DFT results

SevenNet-0 (machine-learned potential) predicts that InVB₂O₆ (space group R3̄) has a mean atomic volume of 10.1 Å^3/atom. DFT (r2SCAN) gives PbCoTh (space group P6̄2m) a mean atomic volume of 21.9 Å^3/atom. DFT-PBE predicts that ordered Al₀.₇₅Ga₀.₂₅Te (space group I4̄2m) has a mean atomic volume of 28.6 Å^3/atom. EAM (force field) predicts that CuAgCo₂ (space group Cm) has a mean atomic volume of 13.1 Å^3/atom. DFT-PBEsol gives ordered Ge₀.₂₅Si₀.₇₅ (space group C2/m) a mean atomic volume of 20.8 Å^3/atom. PET-OMat-S (machine-learned potential) gives Sr2CuO3 (space group Immm) a mean atomic volume of 14.9 Å^3/atom. In experiments on Sr2CuO3 (Immm), the volume is 14.54 Å³/atom (diffraction). MACE-MPA-0 (machine-learned potential) gives In2GaAl2As5 (space group R3m) a mean atomic volume of 25.8 Å^3/atom. DFT-PBE gives Zn4SnGe3O12 (space group Cm) a mean atomic volume of 14.9 Å^3/atom. rev-vdW-DF2 predicts that Zr₄CN₃ (space group Pm3̄m) has a mean atomic volume of 12.2 Å^3/atom. SevenNet-l3i5 (machine-learned potential) predicts that KHInBP₂O₉ (space group P1̄) has a mean atomic volume of 12.6 Å^3/atom. DFT-PBEsol predicts that CuPt-ordered GaP₀.₅As₀.₅ (space group R3m) has a mean atomic volume of 22.0 Å^3/atom. DFT (LDA) predicts that Sn (space group Fm-3m) has a mean atomic volume of 26.6 Å^3/atom. In the lab, Sn (I41/amd) shows a volume of 27.06 Å³/atom (298 K, diffraction). MACE-MPA-0 (machine-learned potential) gives MgCdZn3O5 (space group Cm) a mean atomic volume of 13.2 Å^3/atom. MACE-MPA-0+D3(BJ) (machine-learned potential) predicts that MoW₃S₆Se₂ (space group Cm) has a mean atomic volume of 18.5 Å^3/atom. PET-OMat-S+D3(BJ) (machine-learned potential) predicts that NbAsP (space group C2/m) has a mean atomic volume of 16.9 Å^3/atom. DFT-PBE predicts that ordered AlP₀.₅Sb₀.₅ (space group R3m) has a mean atomic volume of 25.3 Å^3/atom. MACE-MPA-0 (machine-learned potential) predicts that AlGaScHf (space group Imma) has a mean atomic volume of 18.6 Å^3/atom. PET-OMat-S+D3(BJ) (machine-learned potential) predicts that MoW₃Se₄TeS₃ (space group Pm) has a mean atomic volume of 19.6 Å^3/atom. PET-MAD-S 1.6 (machine-learned potential) gives perovskite cadmium metastannate a mean atomic volume of 12.1 Å^3/atom. DFT (r2SCAN) predicts that alpha-quartz silica (space group P3₂21) has a mean atomic volume of 12.7 Å^3/atom. In experiments on it, the volume is 12.58 Å³/atom (diffraction). DFT-PBEsol predicts that ZnSrRb₂F₆ (space group P4/mmm) has a mean atomic volume of 17.5 Å^3/atom. PET-OMAD-S (machine-learned potential) gives orthorhombic BaF2 (space group Pnma) a mean atomic volume of 17.6 Å^3/atom. Experimentally, BaF2 (Fm-3m) has a volume of 19.86 Å³/atom (diffraction). PET-OMat-S (machine-learned potential) gives TaAg₂CuS₂Te₂ (space group Cmm2) a mean atomic volume of 28.2 Å^3/atom. DFT-PBEsol gives Ti₃RbK₂P₃Br₆ (space group P6̄2m) a mean atomic volume of 28.1 Å^3/atom.